- TaP(110) surface (I41md), 3.5 Å thin film: PBEsol work function 4.32 eV
- Si5CGe4(11-20) surface (R3m), 5.6 Å thin film: PBEsol work function 4.77 eV
- cubic NbC(001) surface, 17.8 Å thin film: PBEsol work function 3.75 eV [observed: NbC (Fm-3m): work function = 4.02 eV (298 K)]
- CuO(101) surface (P42/mmc), 7.7 Å thin film: PBE work function 5.44 eV [observed: CuO (C2/c): work function = 5.34 eV (photoelectric threshold of semiconductor, surface possibly not fully clean)]
- ordered FeSe0.5S0.5, two-dimensional crystal: r2SCAN work function 4.66 eV
- FeO(101) surface (P42/mmc), 7.4 Å thin film: r2SCAN (remark: not the ground state; doubtful) work function 4.38 eV [observed: FeO (NaCl type, Fm-3m): work function = 3.85 eV]
- Ta2CrSi6(001) surface (C222), 19.4 Å thin film: r2SCAN+rVV10 (remark: doubtful) work function 3.87 eV
- ZrN, film, in (10-10) orientation,, thickness of about 8 Å, with substitution of the outermost Zr by Ti: PBEsol work function 3.13 eV
- Ga2TeS (R3m), sheet, 2 layers: LDA+SOC (remark: doubtful) work function 5.35 eV
- Cu2SnS3 (Cc), (010) surface, 11.4 Å film: SCAN work function 5.10 eV
- TiGeSi(100) surface (Fdd2), 4.9 Å thin film: PBE work function 4.63 eV
- SnO, neutral tin monovacancy in a sheet, 36 atoms/cell: PW91 (remark: doubtful) work function 4.91 eV
- SrAl2Si2 (P-3m1), (10-11) surface, 9.7 Å film: r2SCAN work function 3.50 eV
- graphite (C) (P63/mmc), sheet, 2 layers: HSE06 (remark: doubtful) work function 4.33 eV [observed: C (graphene, P63/mmc): work function = 4.31 eV (monolayer, film, 300 K, scanning Kelvin probe microscopy with gold-calibrated tip)]
- ordered W0.5Mo0.5(010) surface (Cmmm), 4.4 Å thin film: RPBE work function 4.34 eV
- WCuAl4(110) surface (Cmme), 4.5 Å thin film: r2SCAN+SOC work function 4.37 eV